r²SCAN+D3(BJ) predicts that trigonal MoTaS3Se (space group P3m1, No. 156) has an average volume per atom of 19.3 A^3/atom.
LDA gives orthorhombic Ta2O5 (space group Cmmm, No. 65) an average volume per atom of 13.4 A^3/atom. In the lab, Ta2O5 (Pmmm) shows a volume of 12.73 Å³/atom (diffraction).
PET-OMat-S (machine-learned potential) gives tetragonal MoO2Se (space group P4/mmm, No. 123) (at a pressure of 5 GPa) an average volume per atom of 17.6 A^3/atom.
PBEsol gives CsCl-type CoBe an average volume per atom of 8.6 A^3/atom. When it is measured, the volume is 8.85 Å³/atom (diffraction).
CHGNet 0.3.0 (machine-learned potential) predicts that orthorhombic NbInS4 (space group Cmmm, No. 65) (at a pressure of 4 GPa) has an average volume per atom of 21.9 A^3/atom.
PET-OMAD-S (machine-learned potential) predicts that orthorhombic MoCr2O9 (space group Cmmm, No. 65) has an average volume per atom of 13.3 A^3/atom.
LDA gives orthorhombic ordered Ge0.25Si0.75O2 (space group Cmmm, No. 65) an average volume per atom of 8.1 A^3/atom.
PET-MAD-S 1.6+D3(BJ) (machine-learned potential) gives rhombohedral ZnCdAsBr (space group R3m, No. 160) an average volume per atom of 28.0 A^3/atom.
PBEsol predicts that La2ScVO6 (space group P4/mmm) has an average volume per atom of 12.3 A^3/atom.
PBE gives EuZnS2 (space group R-3m) an average volume per atom of 20.9 A^3/atom.
PET-OMat-S (machine-learned potential) gives trigonal GeSi2 (space group P3m1, No. 156) an average volume per atom of 21.4 A^3/atom.
PBEsol gives monoclinic ZrPbCu2Se4 (space group Pm, No. 6) an average volume per atom of 22.1 A^3/atom.
MACE-MPA-0 (machine-learned potential) gives orthorhombic Ti4CN3 (space group Pmmm, No. 47) an average volume per atom of 9.7 A^3/atom.
PBEsol gives Zn3GaPAs2 (space group P-6m2) an average volume per atom of 19.6 A^3/atom.
EAM (force field) predicts that B2 MgAg (space group Pm-3m) (+3% biaxial strain in the (001) plane) has an average volume per atom of 19.7 A^3/atom. Measurements on unstrained MgAg (Pm-3m) find a volume of 18.16 Å³/atom (diffraction).
PBE predicts that cubic TiPbO3 (space group Pm-3m, No. 221) (input space group Pmmm, No. 47) has an average volume per atom of 12.5 A^3/atom. When TiPbO3 (P4mm) is measured, the volume is 12.66 Å³/atom (90 K, diffraction).
revPBE predicts that PbSiO3 (space group Pm-3m) has an average volume per atom of 10.8 A^3/atom. When PbSiO3 (P2/c) is measured, the volume is 14.79 Å³/atom (diffraction).
SCAN predicts that cubic SbK3 has an average volume per atom of 37.0 A^3/atom. Measurements on SbK3 (Fm-3m) find a volume of 38.29 Å³/atom (diffraction).
PET-OMAD-S (machine-learned potential) predicts that trigonal AlGa2Sb3 (space group P3m1, No. 156) has an average volume per atom of 28.7 A^3/atom.
PBEsol predicts that cubic perovskite ZrPbO3 (at a pressure of 6 GPa) has an average volume per atom of 13.8 A^3/atom. Experimentally, ZrPbO3 (Pbam) at ambient pressure has a volume of 14.25 Å³/atom (300 K, diffraction).
PBEsol predicts that Hf3TiNb2N6 (space group P-3m1) has an average volume per atom of 10.8 A^3/atom.
GFN1-xTB (tight binding) gives rhombohedral ordered Si0.5Ge0.5 (space group R-3m, No. 166) an average volume per atom of 23.2 A^3/atom.
PBE predicts that MgCdTe2 (space group P3m1) has an average volume per atom of 35.4 A^3/atom.
r²SCAN+rVV10 gives tetragonal MnMgS2 (space group P-4m2, No. 115) an average volume per atom of 21.8 A^3/atom.